Calculated properties

Crystal; Symmetry; Case; Theory; Volume [Å³/atom]; expt.
Sc4BiAs2Te; Cmmm; -; hybrid DFT (HSE06); 23; -
CuAg; Pmmn; -; r2SCAN+SOC; 15; -
YCu3P; I4mm; -; DFT-LDA; 14; -
LaSc2Si3; P4/mmm; -; DFT (PBEsol); 19; -
NiAs-type PtSn; -; (0001) plane strained biaxially by -1.5%; DFT (r2SCAN); 20; unstrained PtSn (P63/mmc): volume 19.91 Å³/atom (diffraction)
Mg3Zn2Se5; I-4m2; -; DFT (r2SCAN); 25; -
AgHg2InSe4; I-42m; -; DFT-LDA; 27; -
MoPt6Zn; P4/mmm; -; hybrid DFT (HSE06); 15; -
MnPd2Ga; Fm-3m; -; optPBE-vdW; 15; -
27R-silicon carbide; -; uniaxially strained by -1% along [0001]; DFT (r2SCAN); 10; unstrained SiC (27-layer polytype, R3m): volume 10.34 Å³/atom (diffraction)
Ti4SSe7; P3m1; -; rVV10; 22; -
Ge3SnS2Se2; Cmmm; -; DFT (r2SCAN); 22; -
Sr5CaAg4Zn2; C2/m; -; HSE12; 30; -
ZrCoZnIn; F-43m; -; DFT (PBEsol); 16; -
tin disulfide; R-3m; -; r2SCAN+rVV10; 23; -
Ru4C2SSe; P-6m2; -; MACE-MPA-0 (machine-learned potential); 13; -
MgGeBi2; I-42d; -; DFT (r2SCAN); 34; -
Cu2SnTe3; Imm2; (010) plane strained biaxially by +2%; DFT-LDA; 29; -
dichlorodifluoromethane; Fdd2; at p = 6 GPa; r2SCAN+D3(BJ); 15; -
GeSi4C5; I-4; -; DFT (PBEsol); 11; -
InAl4GaN6; Cm; -; DFT (PBEsol); 11; -
Ba4PCl5; Immm; -; MACE-MPA-0 (machine-learned potential); 37; -
V3N; P6_322; -; DFT (r2SCAN); 11; -
Be2Cd2SeTe3; Fmm2; -; DFT (PBEsol); 26; -